Simulation summary

Crystal	Space group	Theory	Remark	Calculated least direct gap [eV]	observed
Re₃Cs₃S₄I₄	Fm3̄m	HSE06	-	3.31	-
rock-salt barium polonide	-	HSE06	-	2.54	-
Ag₂BrCl	R3̄m	HSE06	-	2.13	-
ThN2H2	Pa-3	HSE06	-	4.30	-
Be₃TmN₃	P6₃/mmc	HSE06	4f levels left out	3.08	-
CsBa₃N₃Te₃	P2/m	HSE06	-	2.51	-
Ruddlesden–Popper Cd₂Cs₃Cl₇	-	HSE06	-	4.32	-
GdRb₄Cs₃O₅	P1	r2SCAN	-	2.09	-
Zn₂Cu₂S₃	P3m1	r2SCAN	-	0.43	-
NdTaO4	C2/c	HSE06	4f levels left out	6.00	-
palladium sulfate	C2/c	HSE06	-	3.16	-
La3O4I	P4/mmm	HSE06	-	3.97	-
bismuthinite (bismuth sulfide)	-	HSE06	-	2.07	Bi2S3 (Pnma): smallest direct gap = 1.7 eV (electrodeposited film)
CuAu-ordered Ga2AsP	P-4m2	HSE06	-	2.00	GaP0.5As0.5 (alloy, F-43m): smallest direct gap = 2.04 eV (polycrystal, 1e+17 carriers per cm³, 300 K, electroreflectance)
Ti₂Al₃LiO₉	C2/m	HSE06	-	4.11	-
copper(I) phosphate	C2/c	HSE06	-	2.49	-
SnSrN₂	R3̄m	HSE06	-	2.16	-
Cu₂CsCl₃	Cmcm	HSE06	-	3.70	Cu2CsCl3 (Cmcm): optical gap = 4.33 eV (film, 90 K, optical absorption)
Bi₂BaO₆	P3̄1m	HSE06	-	2.89	optical gap = 1.93 eV (diffuse reflectance)
ThSiN	R3̄m	HSE06	-	0.94	-
Ba₂TeI₂	P3̄m1	HSE06	-	3.63	-
ZnBeTe2	P-4m2	HSE06	-	2.79	-
beta-silver metavanadate	Cm	HSE06	-	2.79	-
ecandrewsite (zinc metatitanate)	-	HSE06	-	4.79	band gap = 3.06 eV